Computed values

tetragonal Ta<sub>8</sub>NiSi<sub>3</sub> (No. 89); r²SCAN; computed band gap: 0.00 eV
Lu2InGe (Amm2); SevenNet-0 (machine-learned potential); volume: 24.1 Å³/atom
orthorhombic Al<sub>2</sub>O<sub>3</sub> (No. 36), +2% biaxial strain parallel to (001); GGA-PBEsol (remark: without LO-TO splitting); highest zone-center phonon frequency: 1006 cm-1; vs observed: unstrained Al2O3 (corundum, R-3c): highest zone-centre phonon 751 cm⁻¹ (ceramic, Raman backscattering)
orthorhombic InSbS<sub>3</sub> (No. 36), +2.4% axial strain in the [010] direction; r2SCAN+D3(BJ)-ATM; computed smallest direct gap: 1.451 eV
triclinic TlClBr<sub>2</sub> (No. 1); DD-RSH-CAM+SOC; computed band gap: 3.43 eV
orthorhombic NbCo<sub>2</sub>B<sub>2</sub> (No. 69); HSE; computed band gap: 0.00 eV
orthorhombic K<sub>2</sub>Al<sub>2</sub>Po<sub>3</sub>Te (No. 42); DFT-LDA; bulk modulus: 24 GPa
CsRbNaIrCl6 (F-43m); MACE-MPA-0+D3(BJ) (machine-learned potential); volume: 26.8 Å³/atom
trigonal KLiPdCl<sub>6</sub> (No. 149), -0.8% biaxial strain parallel to (11-20); GGA-PBEsol; energy relative to the unstrained cell: 0.243 meV/atom; mean in-plane stress, positive in tension: -0.184 GPa
orthorhombic Pt<sub>5</sub>IrSi<sub>3</sub> (No. 38); r²SCAN; volume: 14.6 Å³/atom
Pd2AgSn (Fm-3m); GGA-PBEsol; formation energy: -0.41 eV/atom
cubic CaMgGe (No. 216); HLE17; mean electron effective mass: 0.49 m_e